Calculated properties

| Crystal | Symmetry | Case | observed | Functional | Remark | Result |
|---|---|---|---|---|---|---|
| Nb3TaAsP3 | Cm | neutral P(Nb) (site 1 of 3), pure-element reservoirs, 24-atom supercell | - | r²SCAN+SOC | doubtful: it includes the strain energy of another functional's geometry | formation enthalpy 4.35 eV |
| ZnMg5O6 | Cmmm | (010) surface, thickness t = 19.0 Å | - | HSE06 | - | IP 5.48 eV |
| SnPbSSe | R3m | (11-20) surface, thickness t = 4.3 Å | - | LDA | - | electron affinity (EA) 3.72 eV |
| InGaSSe | P-6m2 | P substituting for S, 1 in 8 | - | PBEsol+D3(BJ) | doubtful: the moment doesn't fit the electron count, so bands are partly filled on this k-mesh | total spin magnetic moment of the cell 0.512 μ_B; largest local spin magnetic moment μ_spin 0.048 μ_B |
| CuIrGe2 | Pnnm | (010) surface, thickness t = 9.8 Å | - | optB88-vdW | - | work function φ 4.71 eV |
| Sn3Pt2 | P63/mmc | (0001) surface, thickness t = 13.0 Å | - | PBEsol | - | mean nearest-neighbor separation 2.719 Å; extent of the slab's atomic coordinates along the surface normal 11.08 Å; minimum atomic pair distance r_min 2.678 Å |
| SiC | P3m1 | P(C) (site 1 of 5), 1 of 20 replaced | undoped SiC (4H, P63mc): band gap 3.2 eV (298 K) | LDA | - | computed largest energy gap near the Fermi level 1.106 eV; computed energy gap between occupied and unoccupied states 0.000 eV |
| L11 CuNi | R-3m | neutral B(i), supercell size: 32 atoms | - | PBEsol | doubtful | total spin magnetic moment of the cell 1.006 μ_B |
| Sc9B3In2Sn | P-3m1 | - | - | SevenNet-0 (machine-learned potential) | - | E_f -0.52 eV per atom |
| Sn2GeC3N8 | Pm | - | - | PBE0@PBE | - | computed band-gap energy 2.46 eV |
| SnZnS2 | R3m | isolated sheet, 2-layer stack | - | LDA | doubtful | IP 5.69 eV |
| AlCsSO | Imma | - | - | MACE-MPA-0 (machine-learned potential) | - | E_f -1.90 eV per atom |
| Cu2CeGe2 | I4/mmm | (100) surface, thickness t = 4.1 Å | - | PBEsol | - | mean nearest-neighbor separation 2.521 Å; extent of the slab's atomic coordinates along the surface normal 2.370 Å; minimum atomic pair distance r_min 2.399 Å |
| α-Ga2O3 | R-3c | (0001) surface, thickness t = 4.5 Å | - | PBEsol | - | IP 6.21 eV |
| hexagonal La2O3 | P-3m1 | (11-20) surface, thickness t = 5.9 Å | - | r2SCAN | - | IP 3.82 eV |
| In2PAs | R3m | neutral In(P), +3% biaxial strain in the (0001) plane (cubic {111}), 28-atom supercell, referenced to the pure elements | - | PBEsol | doubtful: it includes the strain energy of another functional's geometry | formation enthalpy 1.57 eV |
| orthorhombic PbCsBr3 | - | (010) surface, thickness t = 4.5 Å | - | SevenNet-0 (machine-learned potential) | - | surface formation energy 0.09 J m⁻² |
| HfZr2TiO8 | I-42m | neutral H interstitial, 24-atom cell | - | HSE06 | - | computed largest energy gap near the Fermi level 3.533 eV; computed energy gap between occupied and unoccupied states 0.977 eV; total spin magnetic moment of the cell 0.999 μ_B; largest local spin magnetic moment μ_spin 0.872 μ_B |
| Pt2GeSi | Pmc21 | - | - | LDA | - | density of states within about 0.2 eV of the Fermi energy 0.248 states/eV per atom |
| SnSi7C8 | F-43m | - | - | LDA | - | computed band-gap energy 1.40 eV |
| RbCuTe | P4/nmm | (100) surface, 9.4 Å film | - | HSEsol | - | computed band-gap energy 1.46 eV |
| Al2GaP3 | Imm2 | (010) surface, thickness t = 5.8 Å | - | PBEsol | - | IP 5.54 eV |
| Zn8Hg2SeS5Te4 | R3m | - | - | PBE+D3 | doubtful: it includes the strain energy of another functional's geometry | alloy formation enthalpy from the R3m parent compounds HgZn4Se3Te2 and HgZn4S3Te2 2.729 meV/atom |
| TiHfSiGe | Pm | - | - | MACE-MPA-0 (machine-learned potential) | - | lowest zone-center optical phonon frequency (negative if imaginary) 96.91 cm-1 |
| rhombohedral Bi2Se3 | R-3m | - | electron mass 0.155 m_e | r²SCAN+D3(BJ) | - | CBM effective mass 0.15 m₀ |
| 1T-TiSe2 | - | isolated sheet, 2-layer stack | TiSe2 (normal phase, 2 trilayers, P-3m1): band gap 0.05 eV (few layers, film, 2 layers, 300 K, ARPES lineshape fitting) | LDA | - | computed band-gap energy 0.00 eV |
| Cd2Zn2HfSrSb4 | P2/m | - | - | LAK | - | density of states within about 0.4 eV of the Fermi energy 0.315 states/eV per atom |
| Cu2In2HfSnO8 | Imm2 | - | - | MACE-MPA-0 (machine-learned potential) | doubtful: the cell and its end members may not have kept one structure | alloy formation enthalpy from the Imma parent compounds CuInSnO4 and CuInHfO4 55.08 meV/atom |
| Li2CuMo2O8 | P-1 | - | - | r2SCAN | - | highest zone-center phonon frequency of the computed cell 877.0 cm-1; largest local spin magnetic moment μ_spin 0.670 μ_B |
| B1 CeS | - | (110) surface, thickness t = 11.9 Å | CeS (phase not stated): work function 3.66 eV (1500 K, thermionic emission) | PBEsol | - | work function φ 2.45 eV |
| BN | P-6m2 | sheet, 1 layer | BN (P-6m2): optical gap 6.15 eV (nanostructure, 1 layer, 4 K, deep-UV reflectance contrast) | HSE06@PBE | - | computed band-gap energy 5.65 eV |
| C | R-3m | isolated sheet, 2-layer stack | - | rev-vdW-DF2 | doubtful: the cells may differ in a second way, such as a distortion that only some of them made, so their differences needn't come from the stated change | mean interlayer distance 3.488 Å |